formula; symmetry; case; method; remark; result; expt.
TaNbC; P-1; -; GGA-PBEsol; -; near-Fermi-level density of states (DOS, window half-width ≈ 0.4 eV) 0.390 states/eV per atom; -
1T-platinum disulfide; -; (10-10) plane strained biaxially by +1.5%; LDA; -; atomic volume 17.1 Å3/atom; unstrained PtS2 (P-3m1): volume = 18.26 Å³/atom (diffraction)
ZrTiGeS6; P3m1; -; HSE; doubtful: it includes the strain energy of another functional's geometry; formation energy from the elements -1.09 eV/atom; -
AtF3; Cmcm; -; rVV10; without LO-TO splitting; top zone-centre optical mode 495 cm^-1; -
laitakarite (Bi4Se2S); -; -; HSE06+D3(BJ); -; near-Fermi-level density of states (DOS, window half-width ≈ 0.2 eV) 0.062 states/eV per atom; -
NaAuTe; F-43m; -; r²SCAN; -; formation energy from the elements -0.58 eV/atom; -
CdHgSeTe; Pm; uniaxial [001] strain of -1.6%; Stillinger-Weber (force field); -; frequency of the lowest Γ-point optical mode (negative values denote imaginary frequencies) 46.72 cm^-1; -
In3AlSb3As; Cm; uniaxial [100] strain of -1%; r²SCAN; -; atomic volume 31.7 Å3/atom; -
YbAgRuSi2; F222; -; r²SCAN; -; E_mix (ref. YbRu2Si2 and YbAg2Si2, both I4/mmm) 123.3 meV per atom; -
CsClF6; R-3; (0001) plane strained biaxially by -1.6%; optB88-vdW; -; computed bandgap 3.23 eV; -
BaCaAg2Zn2; P-3m1; -; GGA-PBEsol; -; frequency of the lowest Γ-point optical mode (negative values denote imaginary frequencies) 58.66 cm^-1; -
Th2NAsO; P3m1; (0001) plane strained biaxially by +1%; r²SCAN; without LO-TO splitting; top zone-centre optical mode 493 cm^-1; -
Ba2Mg3Ge; R-3m; -; SCAN+rVV10; -; near-Fermi-level density of states (DOS, window half-width ≈ 0.2 eV) 0.662 states/eV per atom; -
Y2CN2O2; P63/mmc; uniaxial [0001] strain of +1.5%; HSE06+BSE; -; "binding energy E_bind of the lowest momentum-direct exciton 0.742 eV; refractive index at λ = 589 nm from the Bethe–Salpeter equation 2.051"; -
InAlP2; P-4m2; (001) plane strained biaxially by +3%; GGA-PBEsol; -; "elastic strain energy 12.58 meV per atom; direction-averaged in-plane stress σ_ip (positive for tension) 2.882 GPa"; -
NiVP2; P63/mmc; -; HSE; -; frequency of the lowest Γ-point optical mode (negative values denote imaginary frequencies) 134.9 cm^-1; -
aluminum oxide; R-3; -; DD-r²SCANH; -; computed smallest direct gap 10.04 eV; Al2O3 (sapphire, R-3c): band gap = 9.0 eV
Ti4AlC2As; P-6m2; -; r²SCAN; -; near-Fermi-level density of states (DOS, window half-width ≈ 0.2 eV) 0.537 states/eV per atom; -
Sr2CrNbO6; C2/m; uniaxial [010] strain of +3%; r²SCAN; not the ground state; magnetization M 0.30 Bohr magnetons per atom; -
SrGaN; P4/nmm; uniaxial [100] strain of -2%; mBEEF; -; atomic volume 18.9 Å3/atom; -
NiWF6; R-3; -; HSE12s; -; max. atomic spin moment m_s 1.839 Bohr magnetons; -
NaZnCdAlSe3S; P1; -; HSE; -; "isotropic shear modulus μ (Hill approximation) 17.39 GPa; polycrystalline Young's modulus (Hill) 46.60 GPa; highest phonon frequency at q = 0 for the cell used in the calculation 422.7 cm^-1; E_mix (ref. NaCd2AlSe3S and NaZn2AlSe3S, both Cm) -3.353 meV per atom; ν_VRH 0.340; aggregate compressional wave velocity V_P 4.189 km s⁻¹"; -
beta-molybdenum disilicide; -; (10-10) plane strained biaxially by -2.4%; HSE; -; "computed smallest direct gap 0.960 eV; elastic strain energy 27.42 meV per atom; direction-averaged in-plane stress σ_ip (positive for tension) -14.42 GPa"; -
CdInAlTe4; I-4; -; HSE; -; "computed smallest direct gap 1.956 eV; hole effective mass (harmonic mean over directions) 0.305 m_e"; -